Q: What does MACE-MPA-0 (machine-learned potential) give for La3ScO6 (R3)?
A: The softest optical mode frequency at q = 0 (negative if unstable) is 92.74 1/cm.

Q: What does PET-MAD-S 1.6 (machine-learned potential) give for SrAl4 (I4/mmm, No. 139) (+3% axial strain along [001] at fixed cross-section)?
A: The softest optical mode frequency at q = 0 (negative if unstable) is 97.52 1/cm.

Q: What does MACE-MPA-0 (machine-learned potential) give for CSi9 (R3m)?
A: The softest optical mode frequency at q = 0 (negative if unstable) is 78.26 1/cm.

Task: estimate the DFT (PBEsol) result for wurtzite MgTe (P63mc, No. 186) ((10-10) plane strained biaxially by +4.5%, remaining dimensions unchanged).
Answer: softest optical mode frequency at q = 0 (negative if unstable) 42.47 1/cm and orientationally averaged electronic relative permittivity ε_r,∞ 5.591

Q: What does PET-OMat-S (machine-learned potential) give for Ba2PCl (R-3m, No. 166)?
A: The softest optical mode frequency at q = 0 (negative if unstable) is 69.27 1/cm.

Task: estimate the PET-OMAD-S (machine-learned potential) result for NbSiC2 (P3m1, No. 156).
Answer: softest optical mode frequency at q = 0 (negative if unstable) 50.60 1/cm

Task: estimate the PET-OMat-S (machine-learned potential) result for Al3CoN (R3m, No. 160).
Answer: softest optical mode frequency at q = 0 (negative if unstable) 81.51 1/cm

Task: estimate the PET-MAD-S 1.6 (machine-learned potential) result for TaVSe5 (Pm, No. 6).
Answer: softest optical mode frequency at q = 0 (negative if unstable) 21.59 1/cm

Q: What does PET-OMat-S (machine-learned potential) give for HgMg2STe2 (P3m1, No. 156)?
A: The softest optical mode frequency at q = 0 (negative if unstable) is 28.09 1/cm.

Task: estimate the r2SCAN meta-GGA result for KSrCO3F (P-6m2, No. 187).
Answer: softest optical mode frequency at q = 0 (negative if unstable) 65.83 1/cm, orientationally averaged electronic relative permittivity ε_r,∞ 2.249, orientationally averaged refractive index in the long-wavelength limit 1.500 and birefringence n_∥ − n_⊥ relative to the optic axis -0.109
In the lab, it shows a size of the birefringence of 0.1049 (at 1064 nm, refractive indices measured at five wavelengths).

Q: What does SevenNet-0 (machine-learned potential) give for HfNbO4 (P21/c)?
A: The softest optical mode frequency at q = 0 (negative if unstable) is 34.82 1/cm.

Task: estimate the PET-OMAD-S (machine-learned potential) result for wurtzite InSb (P63mc) (+0.75% uniaxial strain along [1-100]).
Answer: softest optical mode frequency at q = 0 (negative if unstable) 33.07 1/cm

Task: estimate the MACE-MPA-0 (machine-learned potential) result for CeNi4Ge (Cmmm, No. 65).
Answer: softest optical mode frequency at q = 0 (negative if unstable) 87.17 1/cm

Q: What does DFT (PBE) give for α-CsCl (Pm-3m, No. 221) (+1.5% isotropic strain within the (110) plane)?
A: The softest optical mode frequency at q = 0 (negative if unstable) is 63.76 1/cm and the orientationally averaged electronic relative permittivity ε_r,∞ is 2.710.
Experimentally, unstrained CsCl (CsCl type, Pm-3m) has an electronic permittivity of 2.6 (infrared reflectivity oscillator fit).

Task: estimate the PBE+D3(BJ) result for Al4Se3S (P3m1).
Answer: softest optical mode frequency at q = 0 (negative if unstable) 23.08 1/cm

Q: What does EAM (force field) give for MoNi (P-6m2, No. 187)?
A: The softest optical mode frequency at q = 0 (negative if unstable) is 90.71 1/cm.